First-principles data

crystal  space group  system  method  remark  result  measured
tetragonal ZrO2  -  +2.25% [001]/[110] shear strain  DFT-HSE06  -  theoretical E_gap 5.7 eV  unstrained ZrO2 (tetragonal, P42/nmc): band gap 5.8 eV
ZrPdGe  P-6m2  -  DFT-r2SCAN  -  bulk modulus K 153 GPa  -
ScPTe  P4/nmm  -  PET-OMAD-S (machine-learned potential)  -  elastic stiffness coefficient c11 85.30 GPa; elastic stiffness coefficient c12 90.33 GPa; elastic stiffness coefficient c13 11.99 GPa; elastic stiffness coefficient c33 39.88 GPa; elastic stiffness coefficient c44 12.83 GPa  -
Cu2GeTe3  Imm2  -  DFT-PBEsol  -  average DOS within approximately ±0.2 eV of the Fermi level 0.178 states/eV per atom  -
LiLuTe2  R-3m  -  DFT-r2SCAN  -  formation energy -1.5 eV/atom  -
Nb2GaC MAX phase  P6_3/mmc  +0.5% strain applied along the [0001] axis  DFT (LDA)  -  average DOS within approximately ±0.2 eV of the Fermi level 0.438 states/eV per atom  -
Zr6CuSn  Pm-3  -  OFR2  -  volume 21 A^3/atom  -
FeCu3C6N6  P-31m  in the FeAg3C6N6 lattice  WC  -  magnetization M 0.1 Bohr magnetons per atom  -
Rh  -  +2.4% strain applied along the [111] axis  PET-MAD-S 1.6 (machine-learned potential)  -  volume 14 A^3/atom  unstrained Rh (Fm-3m): volume 13.75 Å³/atom (diffraction)
Pt2CoNiAl4  P4mm  -  PET-OMat-S (machine-learned potential)  -  polycrystalline shear modulus in the Voigt-Reuss-Hill approximation 48.92 GPa; polycrystalline Young's modulus (Hill) 134.2 GPa; elastic stiffness coefficient c11 197.8 GPa; elastic stiffness coefficient c12 155.3 GPa; elastic stiffness coefficient c13 162.2 GPa; elastic stiffness coefficient c33 209.4 GPa  -
FeCu3  Cmcm  -  PET-OMat-S (machine-learned potential)  doubtful  Debye temperature Θ_D from the average sound velocity 330.7 K  -
MgLa3N  Pmmm  under biaxial strain of -3% in the (010) plane, other dimensions fixed  DFT-r2SCAN  -  mean NN distance 2.739 angstrom; smallest first-neighbour distance of nitrogen 2.516 angstrom; longest N bond length in the first coordination shell 2.585 angstrom  -
rutile SnO2  -  -3% equibiaxial strain in (100)  AM05  -  effective mass of electrons 0.22 m₀  unstrained SnO2 (P42/mnm): electron mass 0.3 m_e (density-of-states)
Mg2Sc2Pd3Pt9  Cm  Cm order with 42% unlike pairs  DFT-PBEsol  -  volume 15 A^3/atom  -
Zn2LaSi2  P4/mmm  -  AM05  -  formation energy -0.5 eV/atom  -
LaMn2Si2C  P4/mmm  spins alternating (001) planes  TM  -  magnetization M 0.0 Bohr magnetons per atom  -